Simulation summary

Formula	Space group	Functional	Vibrationally corrected equilibrium volume at 300 K (machine learning interatomic potential) [Å³ per atom]	experimental value
CeTi2O6	C2/m	a learned potential, at 300 K with vibrations, on a structure that the potential relaxed and DFT didn't	12.33	CeTi2O6 (C2/c): volume = 12.28 Å³/atom (diffraction)